| crystal | symmetry | case | functional | volume [Å³ per atom] | experiment |
|---|---|---|---|---|---|
| cesium heptafluorotungstate(VI) | R3m, #160 | - | PBE0 | 19.1 | - |
| Li3Cr2O5 | P1, #1 | - | r2SCAN+U | 8.5 | - |
| Ba2ZnF6 | I4/mmm, #139 | - | r2SCAN+rVV10 | 14.8 | - |
| BaTiTeO6 | P-31c, #163 | spin-paired calculation | GGA-PBE | 15.6 | - |
| half-Heusler TiPtGe | F-43m | - | r²SCAN | 17.5 | - |
| LiIO3 | Pna21 | - | r²SCAN | 14.2 | volume = 14.56 Å³/atom (diffraction) |
| Ba3Bi2Te2S4 | R-3m, #166 | - | r2SCAN+rVV10 | 32.3 | - |
| Sc5As3P | P6_3/mcm, #193 | - | r²SCAN | 19.0 | - |
| Ba2TmTaO6 | Fm-3m, #225 | - | GGA-PBE | 15.1 | - |
| Cs2Ba3GeCl4 | Cmmm, #65 | - | HSEsol | 31.5 | - |
| pentalithium gallate | Pmmn, #59 | - | r²SCAN | 9.5 | Li5GaO4 (Pbca): volume = 9.60 Å³/atom (diffraction) |
| yttrium oxyborate | Cmc2_1, #36 | - | PBE0 | 12.1 | - |
| Ag7O8 | Pm-3, #200 | - | r²SCAN | 13.4 | - |
| ordered Mg0.6Cd0.4Te | C2, #5 | - | r2SCANh | 34.2 | - |
| IrSeCl | P6_3mc, #186 | - | r2SCAN+rVV10 | 21.0 | - |
| CuNi3O4 | Pm-3m, #221 | - | r2SCAN+U | 9.2 | - |
| LaFeNi8Cu4 | I4/mcm, #140 | - | r²SCAN | 12.8 | - |
| LiB2F7 | P2_1, #4 | - | GGA-PBE | 13.3 | - |
| CsCaBr2Cl | Cmcm, #63 | - | GGA-PBE | 36.0 | - |
| Ca2PtSn | Fm-3m, #225 | - | GGA-PBE | 24.6 | - |
| K6CaSi8 | Pa-3 | - | r²SCAN | 35.8 | - |
| D022 Pd3In | - | - | r²SCAN | 16.0 | - |
| MnSO3F2 | Cc | - | r2SCAN+U | 14.3 | - |
| AgAuF9 | P1, #1 | - | GGA-PBE | 17.1 | - |